Calculated properties

| Crystal | Space group | experiment | Functional | Remark | Result |
|---|---|---|---|---|---|
| Sr6Zn2Bi | Immm | - | DFT-r2SCAN | - | number of electrons in occupied 3d states per Zn atom 10; centroid of the occupied Zn 3d PDOS (E_F = 0) -7.24 eV; number of electrons in occupied 6s states per Bi atom 1.9; centroid of the occupied Bi 6s PDOS (E_F = 0) -10.79 eV; number of electrons in occupied 6p states per Bi atom 4.9; centroid of the occupied Bi 6p PDOS (E_F = 0) -2.26 eV |
| Sr₃Zn₂In₄ | C2/m, #12 | - | DFT-r2SCAN | - | V/N 28.6 A^3/atom |
| B1 VC | - | shear modulus = 157 GPa (298 K), Young's modulus = 465 GPa (polycrystal, 300 K, nanoindentation), Poisson's ratio = 0.22 (298 K), density = 5.77 g/cm³ (specific gravity) | DFT-r2SCAN | - | shear modulus μ 229 GPa; Young modulus 555 GPa; Poisson ratio (ν) 0.21; mass density 5.87 g/cc; bulk modulus (K) 323 GPa; elastic anisotropy index Aᵁ 0.05 |
| B₃AsO₆ | C2, #5 | - | GW (G₀W₀@r2SCAN) | - | calculated energy band gap 7.56 eV |
| Ba₂Pd₃In₄Sn | P4̄m2, #115 | - | DFT-r2SCAN | - | E_form -0.62 eV/atom |
| Ca₁₁Si₉As₁₆ | P1, #1 | - | DFT-r2SCAN | - | average electron effective mass 0.74 m₀ |
| Rb2NaHfOF5 | I4mm | - | DFT-r2SCAN | - | calculated smallest direct gap including spin–orbit coupling (SOC) 5.65 eV |
| Ba₄ZnGa | P4/mmm, #123 | - | r2SCAN+rVV10 | metallic, and in good metals electrons carry most of the heat | B/G 1.59; speed of longitudinal sound waves 2.59 km/s; S-wave velocity V_S 1.51 km/s; v_m 1.68 km/s; T_D 143 K; minimum phonon thermal conductivity 0.26 W m-1 K-1 |
| BaCoSn | P4/nmm, #129 | - | r2SCAN+rVV10 | - | bare plasma frequency ω_pl 2.36 eV; square root of the mean-square Fermi velocity 2.97 ×10⁵ m/s; ρλ 27.9 ×10⁻¹⁶ Ω m²; minimum plasma energy ħω_p 1.11 eV; highest plasma frequency ω_p in any direction 2.79 eV; ρ_0λ along the best axis 20.3 ×10⁻¹⁶ Ω m² |
| EuNi₅ | P6/mmm, #191 | - | DFT-r2SCAN | - | average QTAIM charge of Eu 1.34 e; average QTAIM charge of Ni -0.27 e |
| PdSO₃ | P2₁/m, #11 | - | r2SCAN+rVV10 shifted to the HSE06 gap | - | calculated absorption threshold measured from the band-gap energy 0.33 eV; energy at which direct absorption first reaches 10 per micrometre 3.02 eV; direct absorption coefficient at 589 nm 0.00 per μm; η_max of an ideal 0.5 μm thick solar cell (direct transitions only) 7.5 % |
| Li₂AgLaBr₆ | R3, #146 | - | r2SCAN+rVV10 | - | occupied Br 4p band centre relative to the VBM -1.95 eV |
| Ca2Ag2In | C2/c | - | DFT-r2SCAN | - | indium electric field gradient (V_zz) -2.50 ×10²¹ V/m²; In-site field-gradient asymmetry parameter 0.80; In quadrupolar coupling magnitude 46.6 MHz; highest ν_NQR(In) 7.35 MHz |
| Zr₃RuB₇ | Cmcm, #63 | - | DFT-r2SCAN | - | real part of the dielectric function at 633 nm 3.4; imaginary part of the dielectric function at 633 nm 19 |
| Sc₅NiGa₄ | P4/mmm, #123 | - | DFT-r2SCAN | - | σ_abs/V for a small spherical nanoparticle in water at λ = 400–700 nm 14 μm²/μm³; σ_abs/V for a small spherical nanoparticle in water at λ = 700–1350 nm 4.3 μm²/μm³ |
| CaAl2Ge2 | P63/mmc | - | DFT-r2SCAN | - | interband contribution to ε_2 at 3 eV 27; interband contribution to ε_2 at 5 eV 11 |
| Zr₂NiPdCu₂Ga₂ | P4̄m2, #115 | - | DFT-r2SCAN | - | bare plasma frequency ω_pl 3.47 eV; square root of the mean-square Fermi velocity 4.53 ×10⁵ m/s; ρλ 19.2 ×10⁻¹⁶ Ω m²; minimum plasma energy ħω_p 3.37 eV; highest plasma frequency ω_p in any direction 3.51 eV; ρ_0λ along the best axis 18.6 ×10⁻¹⁶ Ω m² |
| Ni₅Ir₂Zn | Fmm2, #42 | - | DFT-r2SCAN | - | bare plasma frequency ω_pl 4.28 eV; square root of the mean-square Fermi velocity 2.71 ×10⁵ m/s; ρλ 9.19 ×10⁻¹⁶ Ω m²; minimum plasma energy ħω_p 3.73 eV; highest plasma frequency ω_p in any direction 4.92 eV; ρ_0λ along the best axis 7.08 ×10⁻¹⁶ Ω m² |
| V₁₅Al | Pm3̄m, #221 | - | DFT-r2SCAN | - | number of electrons in occupied 3d states per V atom 4.0; centroid of the occupied V 3d PDOS (E_F = 0) -1.42 eV; number of electrons in occupied 3p states per Al atom 2.7; centroid of the occupied Al 3p PDOS (E_F = 0) -2.74 eV |
| LaRhPdSnSb | P4/nmm, #129 | - | DFT-r2SCAN | - | elastic constant C11 156 GPa; elastic constant C12 65.3 GPa; elastic constant C13 98.2 GPa; elastic constant C33 150 GPa; elastic constant C44 46.8 GPa; elastic constant C66 40.8 GPa |
| RbAuScTe₃ | P2₁/m, #11 | - | r2SCAN+rVV10 | - | N_5d(E_F) of Au in states/(eV·Au atom) 0.21; N_3d(E_F) of Sc in states/(eV·Sc atom) 0.13; N_5s(E_F) of Te in states/(eV·Te atom) 0.005; N_5p(E_F) of Te in states/(eV·Te atom) 0.45 |
| BaRuZn₂Ga | P4/mmm, #123 | - | DFT-r2SCAN | - | bare plasma frequency ω_pl 3.96 eV; square root of the mean-square Fermi velocity 6.21 ×10⁵ m/s; ρλ 21.8 ×10⁻¹⁶ Ω m²; minimum plasma energy ħω_p 3.59 eV; highest plasma frequency ω_p in any direction 4.60 eV; ρ_0λ along the best axis 15.7 ×10⁻¹⁶ Ω m² |
| Y₅Si₃ | P6₃/mcm, #193 | - | DFT-r2SCAN | - | incompressibility 75 GPa |
| BiB₂O₄(OH) | P3₁, #144 | - | r2SCAN+SOC | - | valence-band spin splitting 0.00 meV; conduction-band spin splitting 430 meV |